Relaxed structures from a DFT study of Cu on Y's site in Y2O3 (Ia-3)

They can include metastable forms and reference structures, such as a clean host or a free molecule. Learned potentials proposed many of the starting structures, and made any amorphous part.

A periodic cell (CuO48Y31, charge -1, net moment 1 μB), relaxed in DD-RSH-CAM:
80
Lattice="0 0 -10.6087 0 10.6087 0 10.6087 0 0" pbc="T T T"
Y 8.029 2.231 -10.607
Y 7.953 7.601 -10.6
O 3.841 1.391 -9.563
O 6.808 3.905 -9.564
O 1.468 6.714 -9.571
O 9.009 9.124 -9.479
O 9.648 1.378 -9.272
O 1.051 3.833 -9.228
O 6.336 6.777 -9.224
O 4.23 9.135 -9.228
O 1.324 9.617 -9.162
O 6.708 1.037 -9.133
O 3.935 4.271 -9.115
O 9.22 6.311 -9.137
Y 5.318 2.65 -8.321
Y 10.58 7.996 -8.35
Y 2.971 0.01 -7.986
Y 2.29 5.319 -7.963
Y 7.607 5.295 -7.965
Y 8.339 10.571 -7.998
Y 0.012 2.614 -7.641
Y 5.296 7.962 -7.611
O 1.39 1.048 -6.781
O 9.229 4.242 -6.799
O 3.916 6.358 -6.786
O 6.68 9.554 -6.785
O 4.26 1.485 -6.696
O 6.355 3.815 -6.687
O 1.041 6.79 -6.693
O 9.572 9.122 -6.67
O 9.136 1.384 -6.371
O 1.486 3.922 -6.361
O 6.782 6.684 -6.354
O 3.804 9.231 -6.36
Y 5.303 -0.001 -5.307
Y 10.607 0 -5.307
Y 2.653 2.3 -5.309
Y 7.974 2.995 -5.308
Y 5.303 5.303 -5.307
Y 10.607 5.305 -5.307
Y 2.633 7.613 -5.305
Y 7.954 8.308 -5.307
O 6.802 1.377 -4.254
O 3.823 3.923 -4.259
O 9.12 6.687 -4.251
O 1.47 9.224 -4.242
O 1.035 1.486 -3.944
O 9.566 3.818 -3.921
O 4.252 6.793 -3.927
O 6.348 9.123 -3.918
O 3.926 1.054 -3.829
O 6.69 4.251 -3.828
O 1.377 6.366 -3.814
O 9.216 9.559 -3.833
Y 5.311 2.646 -3.002
Y 10.594 7.995 -2.972
Y 8.316 5.287 -2.651
Y 2.268 0.037 -2.617
Y 3 5.314 -2.648
Y 7.635 10.599 -2.627
Y 0.026 2.611 -2.264
Y 5.287 7.959 -2.293
O 9.284 0.988 -1.45
O 1.387 4.297 -1.477
O 6.672 6.338 -1.499
O 3.897 9.57 -1.48
O 6.375 1.472 -1.385
O 4.27 3.831 -1.39
O 9.555 6.774 -1.386
O 0.952 9.236 -1.337
O 1.601 1.487 -1.139
O 6.765 9.216 -1.051
O 9.138 3.894 -1.042
O 3.799 6.703 -1.048
Y 5.303 -0.001 -0.002
Y 2.654 3.007 -0.013
Y -0.001 5.304 -0.003
Y 5.304 5.304 -0.003
Y 2.577 8.377 -0.006
Cu -0.001 10.604 -0.005

A periodic cell (CuO48Y31, charge -2), relaxed in DD-RSH-CAM with forces of up to 0.13 eV/Å left:
80
Lattice="0 0 -10.6087 0 10.6087 0 10.6087 0 0" pbc="T T T"
Y 7.954 7.605 -10.589
Cu 1.025 0.173 -10.402
O 3.818 1.387 -9.558
O 6.767 3.905 -9.58
O 1.479 6.676 -9.563
O 8.883 9.064 -9.334
O 1.06 3.826 -9.218
O 6.335 6.752 -9.223
O 4.285 9.119 -9.213
O 6.642 1.022 -9.137
O 9.36 1.686 -9.091
O 3.921 4.258 -9.123
O 9.222 6.276 -9.135
O 1.42 9.488 -9.046
Y 5.311 2.635 -8.326
Y 10.549 7.995 -8.334
Y 8.314 0.029 -7.996
Y 2.286 5.31 -7.961
Y 7.605 5.265 -7.974
Y 3.009 10.601 -7.959
Y 10.585 2.641 -7.614
Y 5.332 7.96 -7.608
O 1.391 1.044 -6.788
O 9.217 4.261 -6.766
O 3.93 6.345 -6.796
O 6.689 9.568 -6.771
O 4.259 1.481 -6.69
O 6.35 3.803 -6.684
O 1.036 6.786 -6.701
O 9.589 9.134 -6.645
O 6.801 6.675 -6.359
O 3.829 9.212 -6.358
O 9.146 1.394 -6.272
O 1.496 3.931 -6.34
Y 10.604 0.002 -5.296
Y 2.641 2.286 -5.304
Y 7.97 2.999 -5.28
Y 5.312 5.298 -5.307
Y 10.606 5.307 -5.312
Y 2.641 7.596 -5.328
Y 7.971 8.316 -5.309
Y 5.306 10.6 -5.311
O 6.756 1.384 -4.275
O 3.817 3.918 -4.265
O 9.117 6.677 -4.27
O 1.486 9.216 -4.315
O 1.057 1.474 -3.926
O 9.574 3.841 -3.919
O 4.258 6.783 -3.934
O 6.338 9.104 -3.943
O 3.913 1.027 -3.837
O 6.685 4.251 -3.812
O 1.391 6.337 -3.843
O 9.223 9.547 -3.811
Y 5.284 2.629 -3.009
Y 0.017 7.955 -2.995
Y 7.604 0.016 -2.652
Y 3.004 5.309 -2.653
Y 8.321 5.308 -2.644
Y 2.3 10.555 -2.646
Y 10.598 2.624 -2.3
Y 5.321 7.952 -2.306
O 9.056 1.274 -1.72
O 1.403 4.283 -1.472
O 6.676 6.327 -1.498
O 1.262 8.915 -1.518
O 3.968 9.554 -1.496
O 6.262 1.455 -1.397
O 4.254 3.822 -1.394
O 9.559 6.796 -1.386
O 1.572 1.426 -1.128
O 3.841 6.671 -1.051
O 6.795 9.208 -1.061
O 9.133 3.969 -1.031
Y 7.993 2.281 -0.033
Y 2.649 3.012 0.001
Y -0.001 5.303 -0.003
Y 5.311 5.286 -0.007
Y 2.658 8.271 -0.005
Y 5.307 10.595 -0.008

A periodic cell (CuO48Y31, charge -3, net moment 1 μB), relaxed in DD-RSH-CAM with forces of up to 0.16 eV/Å left:
80
Lattice="0 0 -10.6087 0 10.6087 0 10.6087 0 0" pbc="T T T"
Y 5.309 0.008 -10.601
Y 0.017 5.303 -10.592
Y 7.964 7.612 -10.594
Cu 1.04 0.189 -10.387
O 3.806 1.405 -9.552
O 6.755 3.916 -9.577
O 1.495 6.668 -9.561
O 8.898 9.063 -9.331
O 1.072 3.811 -9.203
O 3.914 4.317 -9.241
O 6.349 6.764 -9.238
O 4.29 9.125 -9.221
O 6.635 1.028 -9.122
O 9.363 1.681 -9.096
O 9.232 6.28 -9.134
O 1.419 9.486 -9.053
Y 5.229 2.708 -8.269
Y 10.573 7.976 -8.33
Y 8.312 0.035 -7.998
Y 7.614 5.263 -7.975
Y 3.025 10.59 -7.958
Y 2.348 5.222 -7.89
Y 10.579 2.644 -7.605
Y 5.343 7.962 -7.614
O 1.412 1.052 -6.804
O 9.213 4.27 -6.766
O 3.927 6.424 -6.821
O 6.708 9.555 -6.766
O 4.319 1.366 -6.701
O 6.43 3.78 -6.692
O 1.042 6.772 -6.693
O 9.604 9.126 -6.641
O 6.793 6.66 -6.378
O 9.154 1.388 -6.274
O 1.383 3.918 -6.285
O 3.835 9.205 -6.349
Y 2.717 2.344 -5.391
Y 5.227 5.212 -5.395
Y 0.018 0.017 -5.299
Y 7.974 2.995 -5.275
Y 10.587 5.314 -5.307
Y 2.643 7.602 -5.332
Y 7.972 8.304 -5.312
Y 5.317 10.579 -5.302
O 6.772 1.371 -4.266
O 9.101 6.685 -4.254
O 1.49 9.225 -4.317
O 3.796 3.912 -4.188
O 3.925 1.029 -3.851
O 1.062 1.487 -3.934
O 9.562 3.847 -3.905
O 4.243 6.774 -3.95
O 6.36 9.087 -3.935
O 6.672 4.235 -3.824
O 1.379 6.347 -3.835
O 9.232 9.556 -3.814
Y 5.285 2.629 -3.005
Y 0.017 7.962 -2.993
Y 3.002 5.318 -2.652
Y 2.307 10.575 -2.664
Y 7.613 0.014 -2.646
Y 8.31 5.305 -2.647
Y 10.603 2.624 -2.306
Y 5.32 7.951 -2.32
O 9.058 1.278 -1.709
O 1.398 4.285 -1.468
O 6.688 6.346 -1.518
O 1.274 8.915 -1.527
O 3.977 9.568 -1.504
O 6.269 1.459 -1.39
O 4.266 3.824 -1.403
O 9.57 6.795 -1.382
O 1.568 1.423 -1.131
O 3.851 6.688 -1.065
O 6.796 9.216 -1.053
O 9.128 3.974 -1.02
Y 7.977 2.287 -0.013
Y 2.655 3.023 -0.012
Y 5.323 5.295 -0.031
Y 2.66 8.267 -0.003

A periodic cell (CuO48Y31, charge -4), relaxed in DD-RSH-CAM:
80
Lattice="0 0 -10.6087 0 10.6087 0 10.6087 0 0" pbc="T T T"
Y 7.946 7.614 -10.583
Y 2.613 8.313 -10.574
Y 2.553 2.908 -10.511
Cu 0.742 0.749 -9.865
O 3.971 1.426 -9.624
O 6.753 3.923 -9.586
O 1.47 6.657 -9.599
O 8.903 9.083 -9.345
O 0.985 3.971 -9.183
O 6.32 6.766 -9.219
O 4.327 9.154 -9.235
O 6.658 1.01 -9.139
O 9.239 1.764 -9.061
O 3.904 4.259 -9.096
O 9.187 6.29 -9.149
O 1.551 9.235 -8.842
Y 5.324 2.633 -8.339
Y 10.552 7.972 -8.3
Y 2.906 0.098 -8.057
Y 8.312 0.034 -7.996
Y 2.27 5.324 -7.976
Y 7.605 5.273 -7.972
Y 0.098 2.553 -7.701
Y 5.3 7.999 -7.612
O 9.198 4.297 -6.754
O 3.926 6.355 -6.793
O 6.693 9.575 -6.776
O 4.258 1.512 -6.704
O 6.354 3.816 -6.682
O 1.022 6.753 -6.686
O 1.426 0.986 -6.638
O 9.56 9.11 -6.628
O 1.512 3.904 -6.35
O 6.782 6.685 -6.353
O 9.153 1.375 -6.283
O 3.856 9.199 -6.311
Y 5.285 0 -5.34
Y 2.633 2.27 -5.285
Y 7.999 2.997 -5.308
Y 0 5.269 -5.323
Y 5.298 5.299 -5.31
Y 2.636 7.605 -5.336
Y 7.96 8.31 -5.303
Y 10.601 10.601 -5.281
O 6.766 1.39 -4.288
O 3.816 3.927 -4.254
O 9.112 6.664 -4.278
O 1.46 9.188 -4.319
O 1.01 1.47 -3.951
O 3.922 1.023 -3.856
O 9.575 3.833 -3.916
O 4.256 6.783 -3.924
O 6.331 9.112 -3.945
O 6.685 4.256 -3.826
O 1.39 6.321 -3.843
O 9.209 9.524 -3.793
Y 5.272 2.637 -3.004
Y 0.026 7.946 -2.995
Y 7.614 0.026 -2.663
Y 2.997 5.301 -2.61
Y 8.309 5.306 -2.649
Y 2.308 10.553 -2.636
Y 0.034 2.614 -2.296
Y 5.306 7.96 -2.299
O 9.084 1.263 -1.705
O 1.374 4.326 -1.456
O 6.663 6.331 -1.497
O 1.263 8.903 -1.525
O 3.98 9.561 -1.499
O 1.763 1.549 -1.37
O 6.29 1.461 -1.421
O 4.297 3.856 -1.41
O 9.524 6.816 -1.4
O 6.816 9.209 -1.085
O 9.11 3.981 -1.048
O 3.833 6.694 -1.034
Y 7.972 2.309 -0.057
Y 5.269 5.286 0
Y 10.601 5.327 -0.007
Y 5.327 10.602 -0.008

A periodic cell (CuO48Y31, charge +2, net moment 4 μB), relaxed in HSE06 with forces of up to 0.11 eV/Å left:
80
Lattice="0 0 -10.6087 0 10.6087 0 10.6087 0 0" pbc="T T T"
Y 2.647 2.986 -10.577
Y 7.896 2.353 -10.544
O 9.22 9.276 -9.663
O 3.855 1.394 -9.564
O 6.801 3.933 -9.556
O 1.474 6.769 -9.557
O 9.631 1.413 -9.398
O 1.044 3.854 -9.23
O 6.346 6.819 -9.242
O 4.15 9.129 -9.233
O 1.204 9.881 -9.239
O 6.693 1.058 -9.116
O 3.918 4.269 -9.117
O 9.218 6.374 -9.125
Y 5.306 2.682 -8.284
Y 10.556 7.922 -8.328
Y 8.334 10.59 -8.005
Y 3.067 0.071 -7.925
Y 2.305 5.328 -7.944
Y 7.606 5.325 -7.94
Y 0.031 2.653 -7.641
Y 5.285 7.952 -7.61
O 1.382 0.999 -6.824
O 9.241 4.252 -6.819
O 3.915 6.36 -6.782
O 6.689 9.564 -6.826
O 4.257 1.502 -6.678
O 6.36 3.829 -6.687
O 1.03 6.809 -6.689
O 9.567 9.116 -6.711
O 9.137 1.378 -6.433
O 1.483 3.9 -6.366
O 6.788 6.699 -6.352
O 3.803 9.247 -6.349
Y 5.304 0 -5.308
Y 2.655 2.308 -5.28
Y 7.967 2.986 -5.328
Y 0 5.303 -5.306
Y 5.304 5.305 -5.306
Y 2.639 7.622 -5.288
Y 7.951 8.3 -5.331
Y 0 10.607 -5.308
O 6.804 1.362 -4.263
O 3.82 3.91 -4.263
O 9.124 6.707 -4.25
O 1.47 9.23 -4.179
O 1.038 1.49 -3.904
O 9.575 3.799 -3.924
O 4.244 6.781 -3.926
O 6.348 9.107 -3.936
O 3.918 1.042 -3.79
O 6.692 4.246 -3.83
O 1.366 6.357 -3.793
O 9.225 9.611 -3.79
Y 5.318 2.655 -3.003
Y 10.573 7.956 -2.972
Y 3 5.28 -2.675
Y 8.301 5.282 -2.67
Y 7.538 10.535 -2.688
Y 2.272 0.02 -2.608
Y 0.052 2.686 -2.286
Y 5.303 7.926 -2.33
O 1.387 4.235 -1.487
O 6.687 6.338 -1.496
O 3.912 9.547 -1.499
O 9.402 0.728 -1.374
O 6.458 1.481 -1.382
O 4.262 3.79 -1.371
O 9.564 6.752 -1.383
O 0.976 9.194 -1.216
O 9.131 3.838 -1.058
O 3.804 6.676 -1.059
O 6.751 9.214 -1.049
O 1.386 1.332 -0.95
Y 2.71 8.256 -0.068
Y 5.302 0.001 -0.004
Cu 10.607 -0.001 -0.003
Y 5.302 5.305 -0.002
Y 10.607 5.303 -0.002
Y 7.96 7.622 -0.04

A periodic cell (CuO48Y31, charge +1, net moment 3 μB), relaxed in HSE06 with forces of up to 0.16 eV/Å left:
80
Lattice="0 0 -10.6087 0 10.6087 0 10.6087 0 0" pbc="T T T"
Y 7.981 2.261 -10.601
Y 2.638 2.969 -10.585
Y 2.666 8.35 -10.559
Cu 10.506 0.042 -10.544
O 9.193 9.306 -9.678
O 3.833 1.382 -9.574
O 6.808 3.921 -9.573
O 1.486 6.721 -9.589
O 9.682 1.393 -9.3
O 6.351 6.813 -9.25
O 1.044 3.838 -9.241
O 9.227 6.394 -9.154
O 4.229 9.124 -9.229
O 1.323 9.658 -9.19
O 6.709 1.042 -9.131
O 3.912 4.252 -9.136
Y 0.01 8 -8.354
Y 5.316 2.663 -8.312
Y 2.974 0.032 -7.973
Y 2.303 5.325 -7.969
Y 7.617 5.319 -7.976
Y 8.345 10.603 -7.996
Y 0.032 2.64 -7.64
Y 5.3 7.959 -7.616
O 1.387 1.052 -6.772
O 9.242 4.249 -6.83
O 3.917 6.36 -6.797
O 6.69 9.573 -6.823
O 4.258 1.501 -6.694
O 6.355 3.824 -6.697
O 1.046 6.818 -6.7
O 9.568 9.131 -6.72
O 9.13 1.384 -6.4
O 1.495 3.93 -6.374
O 6.786 6.69 -6.368
O 3.792 9.245 -6.353
Y 5.319 0.009 -5.33
Y 10.597 0.018 -5.321
Y 2.663 2.335 -5.322
Y 7.963 2.997 -5.329
Y 0.001 5.29 -5.333
Y 5.306 5.306 -5.316
Y 2.654 7.611 -5.301
Y 7.935 8.314 -5.344
O 6.813 1.376 -4.26
O 3.825 3.928 -4.258
O 9.109 6.684 -4.282
O 1.482 9.234 -4.162
O 1.053 1.503 -3.918
O 9.567 3.79 -3.925
O 4.245 6.782 -3.925
O 6.339 9.12 -3.931
O 9.21 9.571 -3.862
O 3.929 1.06 -3.815
O 6.695 4.263 -3.827
O 1.36 6.346 -3.819
Y 10.535 7.932 -3.084
Y 5.331 2.666 -3.002
Y 2.341 0.076 -2.712
Y 2.985 5.286 -2.652
Y 8.306 5.281 -2.67
Y 7.612 10.581 -2.644
Y 10.58 2.592 -2.263
Y 5.276 7.947 -2.313
O 1.374 4.176 -1.493
O 6.698 6.357 -1.504
O 3.833 9.559 -1.487
O 9.268 0.925 -1.371
O 6.378 1.483 -1.386
O 4.246 3.795 -1.378
O 9.61 6.818 -1.403
O 0.729 9.267 -1.211
O 9.117 3.902 -1.052
O 6.745 9.222 -1.055
O 1.391 1.218 -0.975
O 3.792 6.694 -1.04
Y 5.304 0.012 -0.003
Y 0.003 5.3 -0.011
Y 5.304 5.3 -0.008
Y 7.959 7.63 -0.035

A periodic cell (CuO48Y31, charge -1, net moment 1 μB), relaxed in HSE06:
80
Lattice="0 0 -10.6087 0 10.6087 0 10.6087 0 0" pbc="T T T"
Cu 0.005 0.001 -10.604
Y 7.994 2.273 -10.568
Y 2.625 2.969 -10.595
O 3.828 1.39 -9.561
O 6.791 3.932 -9.557
O 1.489 6.71 -9.574
O 9.165 9.295 -9.631
O 1.05 3.84 -9.217
O 6.361 6.814 -9.237
O 4.241 9.133 -9.227
O 1.329 9.671 -9.242
O 6.665 1.033 -9.112
O 9.473 1.618 -9.12
O 3.92 4.264 -9.116
O 9.233 6.381 -9.128
Y 0.011 8.035 -8.378
Y 5.306 2.656 -8.304
Y 2.968 0.017 -7.994
Y 8.352 0.033 -7.998
Y 2.297 5.324 -7.958
Y 7.615 5.315 -7.963
Y 10.602 2.657 -7.601
Y 5.305 7.977 -7.618
O 1.384 1.051 -6.779
O 9.227 4.277 -6.782
O 3.931 6.355 -6.8
O 6.692 9.573 -6.801
O 4.252 1.496 -6.683
O 6.353 3.82 -6.681
O 1.042 6.82 -6.703
O 9.575 9.133 -6.714
O 6.791 6.691 -6.356
O 3.807 9.237 -6.366
O 9.129 1.385 -6.306
O 1.51 3.942 -6.333
Y 0.003 0.001 -5.304
Y 5.307 0.001 -5.304
Y 2.65 2.295 -5.284
Y 7.965 2.999 -5.293
Y 0.003 5.305 -5.304
Y 5.307 5.306 -5.304
Y 2.648 7.612 -5.316
Y 7.964 8.316 -5.323
O 3.822 3.921 -4.252
O 9.104 6.669 -4.275
O 1.485 9.226 -4.302
O 6.806 1.375 -4.243
O 1.039 1.478 -3.893
O 9.571 3.792 -3.905
O 4.261 6.792 -3.927
O 6.36 9.116 -3.926
O 3.921 1.037 -3.808
O 6.682 4.256 -3.808
O 1.387 6.334 -3.826
O 9.23 9.56 -3.829
Y 5.308 2.634 -2.99
Y 0.012 7.954 -3.007
Y 2.998 5.296 -2.645
Y 8.317 5.288 -2.649
Y 2.262 10.578 -2.61
Y 7.646 10.595 -2.614
Y 5.309 7.955 -2.305
Y 10.602 2.576 -2.23
O 1.381 4.231 -1.48
O 6.693 6.347 -1.492
O 1.145 8.99 -1.491
O 3.95 9.578 -1.496
O 9.28 0.946 -1.372
O 6.371 1.479 -1.381
O 4.253 3.797 -1.371
O 9.564 6.772 -1.391
O 3.823 6.679 -1.051
O 1.448 1.314 -0.975
O 9.125 3.903 -1.034
O 6.786 9.222 -1.047
Y 5.307 0.002 0
Y 0.002 5.306 0.001
Y 5.307 5.306 0.001
Y 7.989 7.642 -0.013
Y 2.621 8.337 -0.041

A periodic cell (CuO48Y31, charge +2), relaxed in DD-RSH-CAM with forces of up to 0.14 eV/Å left:
80
Lattice="0 0 -10.6087 0 10.6087 0 10.6087 0 0" pbc="T T T"
Y 2.632 2.968 -10.582
Y 5.288 10.603 -10.604
O 9.436 9.422 -9.678
O 6.772 3.934 -9.563
O 3.836 1.381 -9.542
O 1.495 6.706 -9.54
O 1.18 9.682 -9.385
O 1.042 3.821 -9.204
O 6.354 6.824 -9.244
O 4.143 9.133 -9.192
O 6.718 1.042 -9.143
O 9.424 1.735 -9.144
O 3.913 4.249 -9.128
O 9.218 6.422 -9.136
Y 5.317 2.667 -8.303
Y 10.605 7.906 -8.306
Y 7.602 5.321 -7.956
Y 8.322 10.577 -7.953
Y 3.036 0.082 -7.899
Y 2.329 5.312 -7.945
Y 5.29 7.953 -7.602
Y 0.077 2.73 -7.516
O 1.394 1.035 -6.771
O 9.239 4.277 -6.785
O 3.919 6.367 -6.778
O 6.699 9.57 -6.816
O 4.257 1.475 -6.685
O 6.361 3.83 -6.695
O 1.056 6.805 -6.682
O 9.555 9.114 -6.721
O 9.133 1.379 -6.431
O 6.77 6.697 -6.366
O 1.514 3.934 -6.324
O 3.812 9.248 -6.338
Y 2.667 2.307 -5.272
Y 7.952 2.995 -5.313
Y 0.002 5.291 -5.296
Y 5.304 5.302 -5.304
Y 2.664 7.608 -5.276
Y 7.932 8.305 -5.327
Y 5.325 10.605 -5.284
Y 10.607 10.606 -5.292
O 9.096 6.663 -4.291
O 6.815 1.37 -4.248
O 3.825 3.911 -4.248
O 1.474 9.221 -4.173
O 1.049 1.481 -3.905
O 9.559 3.787 -3.919
O 4.253 6.769 -3.908
O 6.359 9.123 -3.913
O 3.918 1.049 -3.804
O 6.69 4.249 -3.828
O 1.372 6.328 -3.828
O 9.217 9.556 -3.845
Y 10.53 7.872 -3.099
Y 5.313 2.656 -3.008
Y 2.322 0.057 -2.652
Y 2.993 5.273 -2.651
Y 8.297 5.275 -2.666
Y 7.626 10.586 -2.63
Y 10.582 2.613 -2.261
Y 5.31 7.944 -2.321
O 1.372 4.203 -1.465
O 6.711 6.363 -1.476
O 1.154 8.905 -1.477
O 3.899 9.532 -1.475
O 6.317 1.451 -1.401
O 4.244 3.791 -1.376
O 9.57 6.781 -1.405
O 9.242 0.993 -1.335
O 9.108 3.916 -1.054
O 1.38 1.266 -0.982
O 3.837 6.664 -1.047
O 6.787 9.222 -1.02
Cu 10.576 0.112 -0.147
Y 7.846 2.337 -0.079
Y 7.966 7.606 -0.061
Y 0.001 5.286 -0.011
Y 5.305 5.288 -0.001
Y 2.751 8.21 -0.001

A periodic cell (CuO48Y31, charge +1, net moment 1 μB), relaxed in DD-RSH-CAM with forces of up to 0.24 eV/Å left:
80
Lattice="0 0 -10.6087 0 10.6087 0 10.6087 0 0" pbc="T T T"
Y 7.985 2.258 -10.595
Y 2.635 2.973 -10.584
Y 2.674 8.353 -10.565
Cu 10.512 0.074 -10.541
O 9.222 9.327 -9.696
O 3.844 1.388 -9.569
O 6.804 3.918 -9.566
O 1.484 6.74 -9.589
O 9.698 1.383 -9.303
O 1.048 3.852 -9.237
O 9.23 6.409 -9.164
O 6.358 6.813 -9.249
O 4.219 9.13 -9.227
O 1.311 9.702 -9.229
O 6.718 1.045 -9.136
O 3.913 4.252 -9.138
Y 0.014 8.02 -8.371
Y 5.318 2.67 -8.313
Y 2.972 0.039 -7.972
Y 2.301 5.33 -7.97
Y 7.617 5.323 -7.981
Y 8.354 10.597 -8.002
Y 0.029 2.636 -7.642
Y 5.296 7.959 -7.617
O 1.388 1.055 -6.763
O 9.237 4.245 -6.828
O 3.915 6.362 -6.79
O 6.693 9.566 -6.813
O 4.253 1.498 -6.696
O 6.361 3.834 -6.7
O 1.047 6.814 -6.709
O 9.567 9.137 -6.729
O 9.138 1.382 -6.405
O 1.491 3.926 -6.378
O 6.777 6.697 -6.374
O 3.796 9.241 -6.358
Y 5.311 0.006 -5.325
Y 10.6 0.015 -5.318
Y 2.659 2.326 -5.317
Y 7.965 2.993 -5.328
Y 0.003 5.28 -5.338
Y 5.306 5.306 -5.316
Y 2.65 7.607 -5.305
Y 7.931 8.319 -5.347
O 6.801 1.375 -4.257
O 3.832 3.92 -4.256
O 9.114 6.681 -4.285
O 1.475 9.228 -4.156
O 1.054 1.492 -3.9
O 9.559 3.79 -3.925
O 4.24 6.778 -3.921
O 6.339 9.127 -3.926
O 9.204 9.562 -3.873
O 3.913 1.06 -3.808
O 6.698 4.257 -3.836
O 1.364 6.341 -3.833
Y 10.527 7.912 -3.098
Y 5.332 2.665 -3.003
Y 2.327 0.075 -2.698
Y 2.992 5.284 -2.653
Y 8.307 5.265 -2.67
Y 7.615 10.573 -2.641
Y 5.278 7.944 -2.311
Y 10.589 2.585 -2.241
O 1.381 4.176 -1.485
O 6.704 6.359 -1.501
O 3.825 9.562 -1.481
O 6.39 1.475 -1.389
O 4.245 3.799 -1.381
O 9.609 6.804 -1.414
O 9.279 0.897 -1.324
O 0.692 9.243 -1.207
O 6.734 9.22 -1.06
O 9.126 3.89 -1.049
O 3.803 6.7 -1.039
O 1.346 1.216 -0.945
Y 5.309 0.018 -0.004
Y 0.006 5.308 -0.014
Y 5.311 5.301 -0.009
Y 7.971 7.635 -0.043

A periodic cell (CuO48Y31, charge -2), relaxed in r2SCAN with forces of up to 0.18 eV/Å left:
80
Lattice="0 0 -10.6087 0 10.6087 0 10.6087 0 0" pbc="T T T"
Y 2.644 3.001 -10.59
Y 7.954 7.611 -10.598
Cu 1.049 0.193 -10.374
O 3.829 1.389 -9.564
O 6.785 3.905 -9.586
O 1.491 6.675 -9.563
O 8.907 9.09 -9.378
O 1.056 3.828 -9.22
O 6.33 6.763 -9.233
O 4.275 9.112 -9.219
O 6.647 1.02 -9.121
O 9.401 1.665 -9.125
O 3.933 4.267 -9.111
O 9.227 6.28 -9.128
O 1.391 9.501 -9.034
Y 5.315 2.636 -8.314
Y 10.545 7.988 -8.334
Y 2.997 0.012 -7.965
Y 8.325 0.025 -8.004
Y 2.297 5.31 -7.959
Y 7.616 5.271 -7.976
Y 10.603 2.634 -7.63
Y 5.332 7.965 -7.619
O 1.39 1.04 -6.784
O 9.226 4.258 -6.783
O 3.935 6.348 -6.808
O 6.688 9.579 -6.789
O 4.267 1.495 -6.678
O 6.353 3.795 -6.681
O 1.031 6.8 -6.699
O 9.594 9.118 -6.646
O 6.807 6.67 -6.357
O 3.816 9.222 -6.357
O 9.137 1.387 -6.286
O 1.507 3.94 -6.333
Y 10.601 0.002 -5.294
Y 2.643 2.298 -5.303
Y 7.974 2.987 -5.282
Y 5.306 5.296 -5.312
Y 10.602 5.308 -5.315
Y 2.64 7.607 -5.324
Y 7.971 8.308 -5.318
Y 5.303 10.598 -5.307
O 6.769 1.375 -4.279
O 3.808 3.923 -4.262
O 9.098 6.669 -4.274
O 1.49 9.224 -4.311
O 6.335 9.086 -3.951
O 1.054 1.488 -3.926
O 9.581 3.826 -3.922
O 4.259 6.79 -3.939
O 3.911 1.023 -3.816
O 6.678 4.255 -3.809
O 1.379 6.334 -3.833
O 9.222 9.546 -3.806
Y 5.291 2.629 -2.998
Y 0.008 7.958 -2.989
Y 7.612 0.006 -2.651
Y 2.991 5.311 -2.649
Y 8.308 5.299 -2.646
Y 2.292 10.551 -2.636
Y 10.595 2.621 -2.3
Y 5.307 7.954 -2.315
O 9.089 1.23 -1.701
O 1.395 4.277 -1.481
O 6.667 6.326 -1.518
O 1.212 8.935 -1.486
O 3.968 9.564 -1.506
O 6.268 1.463 -1.388
O 4.251 3.806 -1.386
O 9.555 6.801 -1.388
O 1.559 1.418 -1.113
O 6.8 9.208 -1.062
O 9.119 3.968 -1.026
O 3.825 6.669 -1.041
Y 8 2.273 -0.036
Y 0.002 5.306 -0.005
Y 5.314 5.284 -0.014
Y 2.644 8.279 -0.006
Y 5.312 10.592 -0.002

A periodic cell (CuO48Y31, charge -1, net moment 1 μB), relaxed in DD-RSH-CAM:
80
Lattice="0 0 -10.6087 0 10.6087 0 10.6087 0 0" pbc="T T T"
Y 7.992 2.268 -10.572
Y 2.622 2.971 -10.599
O 3.828 1.39 -9.561
O 6.78 3.926 -9.555
O 1.476 6.708 -9.572
O 9.159 9.284 -9.621
O 1.046 3.841 -9.217
O 6.355 6.802 -9.232
O 4.238 9.136 -9.225
O 1.337 9.648 -9.231
O 6.665 1.035 -9.122
O 9.47 1.601 -9.122
O 3.913 4.26 -9.124
O 9.223 6.375 -9.137
Y 0.002 8.029 -8.377
Y 5.3 2.653 -8.309
Y 2.967 0.012 -7.995
Y 8.345 0.026 -7.998
Y 2.288 5.318 -7.959
Y 7.606 5.311 -7.963
Y 10.596 2.654 -7.601
Y 5.301 7.974 -7.614
O 1.381 1.051 -6.775
O 9.219 4.27 -6.777
O 3.922 6.355 -6.794
O 6.688 9.566 -6.791
O 4.248 1.486 -6.687
O 6.349 3.823 -6.685
O 1.044 6.808 -6.704
O 9.566 9.138 -6.715
O 6.78 6.69 -6.358
O 3.809 9.229 -6.367
O 9.131 1.387 -6.312
O 1.494 3.935 -6.337
Y 10.606 -0.001 -5.305
Y 2.646 2.29 -5.289
Y 7.96 3 -5.295
Y 5.302 5.303 -5.305
Y 10.606 5.304 -5.305
Y 2.644 7.607 -5.314
Y 7.958 8.316 -5.321
Y 5.302 10.607 -5.304
O 3.823 3.916 -4.251
O 9.109 6.672 -4.271
O 1.472 9.22 -4.298
O 6.795 1.377 -4.242
O 1.038 1.468 -3.895
O 9.561 3.799 -3.906
O 4.255 6.782 -3.925
O 6.358 9.12 -3.922
O 3.916 1.041 -3.818
O 6.681 4.252 -3.816
O 1.385 6.336 -3.832
O 9.223 9.555 -3.834
Y 5.304 2.633 -2.996
Y 0.008 7.953 -3.008
Y 8.315 5.287 -2.65
Y 2.998 5.296 -2.647
Y 2.259 10.58 -2.613
Y 7.637 10.594 -2.614
Y 5.302 7.954 -2.301
Y 10.602 2.577 -2.232
O 1.381 4.23 -1.474
O 6.691 6.348 -1.486
O 1.13 9.009 -1.485
O 3.938 9.572 -1.487
O 9.272 0.953 -1.373
O 6.367 1.47 -1.385
O 4.249 3.804 -1.378
O 9.557 6.765 -1.393
O 3.824 6.68 -1.054
O 1.447 1.324 -0.991
O 9.128 3.897 -1.038
O 6.775 9.216 -1.049
Cu 10.604 -0.001 -0.004
Y 5.302 5.303 -0.001
Y 10.607 5.303 -0.001
Y 7.981 7.635 -0.01
Y 2.611 8.339 -0.038
Y 5.302 10.607 0
